Simulation summary

Crystal; Space group; System; Functional; Remark; Result; lab value
Zr₂TaTe₆; C2/m, #12; -; r2SCAN meta-GGA; -; "bandwidth of hyperbolic dispersion 0.00 eV; metric chroma (C*) 8; L* 63; a* 7; CIELAB b* 4; lowest plasma energy E_p over electric-field directions 1.33 eV"; -
BaBS₃; P2₁/c, #14; (101) surface plane; r2SCAN meta-GGA; -; E_surf 0.36 J/m2; -
Zr3Ni3Sb4; I-43d; -; perturbation theory (r2SCAN); -; electronic dielectric constant supplied to AMSET 30.3; -
NaCu(SO₄)F; C2/c, #15; -; r2SCAN+U; -; compression modulus 58 GPa; -
Cd₃BeSe₄; I4̄2m, #121; carriers: holes; PBEsol, with HSE06's band energies; -; "hole mobility along the highest-mobility axis (full matrix elements) 61 cm²/(V s); in-plane hole mobility (ab plane of a tetragonal, trigonal or hexagonal crystal) 61 cm²/(V s); c-axis hole mobility (tetragonal, trigonal or hexagonal crystal) 48 cm²/(V s); weighted hole mobility μ(m*_DOS/m_e)^(3/2) 28 cm²/(V s); hole transport relaxation time τ_h 25 fs; magnitude of the Seebeck coefficient at a hole concentration of 10¹⁸ cm⁻³ in that model 440 uV/K"; -
KBaBi₂O₆; I4̄2m, #121; -; r2SCAN meta-GGA; -; compression modulus 121 GPa; -
As₈S₃; R3̄m, #166; -; Meep, on r2SCAN+D4; -; "wire-grid PER at 193 nm 12.4 dB; transmittance of the wire-grid polariser at a wavelength of 193 nm 29 %"; -
Hf₂InN; P6₃/mmc, #194; -; r2SCAN meta-GGA; -; "density ρ 12.07 g/cm^3; formation energy ΔE_cp relative to the most competing phases -27 meV per atom; atomization energy per atom 6.17 eV per atom; DOS at E_F 0.36 per eV per atom"; -
TbFe₄C; P6/mmm, #191; -; r2SCAN+DMFT at 600 K with a fixed double counting, paramagnetic, from the conductivity under 0.5 eV; -; DMFT plasma frequency from the optical conductivity below 0.5 eV 4.23 eV; -
delta-tungsten mononitride; -; -; r2SCAN meta-GGA; -; compression modulus 402 GPa; bulk modulus 342 GPa (powder, hydrostatic volume compression)
V2C; P-3m1; -; r2SCAN+D4; -; "density ρ 5.90 g/cm^3; formation energy ΔE_cp relative to the most competing phases 13 meV per atom; DOS at E_F 0.35 per eV per atom"; density 5.75 g/cm³ (Mo2C type, x-ray)
LaMoO₄; P2₁/c, #14; (110) surface plane; r2SCAN meta-GGA; perhaps lowered by a distortion; E_surf 0.73 J/m2; -
Sc₃Se₄; Cmmm, #65; -; DFT (PBEsol); -; ρ(300 K) 25.0 μΩ·cm; -
La₂Zn₅Ga₃; Ibam, #72; -; r2SCAN meta-GGA; -; "density ρ 6.96 g/cm^3; formation energy ΔE_cp relative to the most competing phases 0 meV per atom; atomization energy per atom 2.92 eV per atom; DOS at E_F 0.28 per eV per atom"; -
TiV₁₅O₂₄; P1, #1; element: V; PBEsol+U+V; -; "average linear-response Hubbard U 6.11 eV; mean linear-response V (metal–ligand) 1.11 eV; d-orbital contribution to the valence band maximum from PBEsol+U+V 74 %"; -
Co₅Ga₆; Immm, #71; -; DFT (PBEsol); -; "elastic shear modulus 86 GPa; modulus of elasticity in tension 223 GPa"; -
AgTe₅; Cmcm, #63; -; r2SCAN+rVV10; -; "density ρ 7.03 g/cm^3; formation energy ΔE_cp relative to the most competing phases 22 meV per atom; atomization energy per atom 2.61 eV per atom; DOS at E_F 0.53 per eV per atom"; -
Ti₂GaGe₃; Amm2, #38; -; anisotropic Eliashberg theory in r2SCAN; -; T_c (anisotropic Eliashberg, r2SCAN) 0.0 K; -
SrSn3Se4; Cmmm; (021) surface; r2SCAN meta-GGA; -; E_surf 0.21 J/m2; -
Cd4Te3Se; Pmm2; -; r2SCAN meta-GGA; -; κ_L along the highest-κ direction at 300 K (r2SCAN, BTE) 4.31 W/(m K); -
CuCo₄InSe₈; F4̄3m, #216; -; r2SCAN meta-GGA; -; "elastic shear modulus 44 GPa; modulus of elasticity in tension 113 GPa"; -
Lu₃NiRhIn₄; P6̄, #174; -; r2SCAN+rVV10; -; compression modulus 94 GPa; -
CuInSeS; I2₁2₁2₁, #24; -; the Bethe-Salpeter equation for an X-ray absorption spectrum (on r2SCAN's bands); -; S K-edge XANES first-peak cross section (BSE) 0.26 Mb; -
sulvanite-type copper tantalum selenide; P4̄3m, #215; -; HSEsol; -; mean atomic volume 22.5 Å^3/atom; -
Li11ZrAs5; Cm; -; r2SCAN meta-GGA; -; magnetization M 0.00 μ_B/atom; -
3R-copper indium oxide; -; -; r2SCAN meta-GGA; -; E_f -1.33 eV per atom; -
KCu₄S₃; P4/mmm, #123; -; r2SCAN, with independent particles; -; "extinction coefficient k of the film at 365 nm 0.48; n_film(365 nm) 2.79"; -
Cu₂HfSe₃; C2/m, #12; -; r2SCAN meta-GGA; -; compression modulus 54 GPa; -
CsAsF₄ (cesium tetrafluoroarsenate(III)); P2₁, #4; -; r2SCAN meta-GGA; -; magnetization M 0.00 μ_B/atom; -
ZrMnSi; Pnma, #62; -; r2SCAN meta-GGA; -; "bandwidth of hyperbolic dispersion 0.00 eV; metric chroma (C*) 3; L* 76; a* -2; CIELAB b* 2; solar absorptance of a flat surface 47 %"; -
ScNb4C4; C2/m; -; r2SCAN meta-GGA; -; mean atomic volume 12.5 Å^3/atom; -
Cd₃ZnO₄; Pmn2₁, #31; (110) surface plane; r2SCAN meta-GGA; -; E_surf 0.98 J/m2; -